1. Mo5N6Nb (space group C2/m), uniaxial [001] strain of +3%: vdW-DF density of electronic states g(E) within roughly 0.4 eV on either side of the Fermi level 0.462 states/eV per atom
2. AsAuGaP (space group Pm): optB88-vdW density of electronic states g(E) within roughly 0.4 eV on either side of the Fermi level 0.390 states/eV per atom
3. Sn4Si4C5Ge3 (space group Pm), -1.5% biaxial strain in the (100) plane: LDA density of electronic states g(E) within roughly 0.4 eV on either side of the Fermi level 0.142 states/eV per atom
4. C3HfTa2 (space group P21/m): GGA-PBE density of electronic states g(E) within roughly 0.4 eV on either side of the Fermi level 0.276 states/eV per atom
5. Hf2MoO8W (space group Cmmm): LDA density of electronic states g(E) within roughly 0.4 eV on either side of the Fermi level 0.495 states/eV per atom, electron spin polarization in an energy window around E_F 6.53 %, largest single-site spin moment (m_max) 1.620 μB
6. Ge3LiSr2 (space group Pnnm): GGA-PBEsol density of electronic states g(E) within roughly 0.4 eV on either side of the Fermi level 0.253 states/eV per atom
7. HfVO4 (space group Pmc21): r²SCAN density of electronic states g(E) within roughly 0.4 eV on either side of the Fermi level 0.125 states/eV per atom, electron spin polarization in an energy window around E_F 99.18 %, largest single-site spin moment (m_max) 0.783 μB
8. Ca2H4Ni (space group Cmmm): GGA-PBE density of electronic states g(E) within roughly 0.4 eV on either side of the Fermi level 0.303 states/eV per atom
9. S4Se4Sn3Ti (space group C2/m), (010) biaxial strain, ε_∥ = +3%, ε_⊥ = 0: LDA density of electronic states g(E) within roughly 0.4 eV on either side of the Fermi level 0.352 states/eV per atom, strain energy 11.55 meV/atom, average of the two in-plane principal stresses (tension taken as positive) 2.456 GPa
10. SbZn (space group Pbca), using the CdSb cell parameters: LDA density of electronic states g(E) within roughly 0.4 eV on either side of the Fermi level 0.095 states/eV per atom
11. Ti4Nb2C3N3 (space group Pm), -0.8% biaxial strain in the (001) plane: GGA-PBEsol density of electronic states g(E) within roughly 0.4 eV on either side of the Fermi level 0.335 states/eV per atom, strain energy 2.292 meV/atom, average of the two in-plane principal stresses (tension taken as positive) -4.463 GPa
12. Cu3Au-type MnPt3, ↑↓↑↓ spin stacking of (111) planes: GGA-PBE density of electronic states g(E) within roughly 0.4 eV on either side of the Fermi level 1.010 states/eV per atom, largest single-site spin moment (m_max) 3.789 μB, energy relative to the FM-initialized state 188.3 meV per Mn atom [lab value: MnPt3 (Pm-3m): ordered moment 3.6 μB (for Mn, 77 K, neutron diffraction with magnetization)]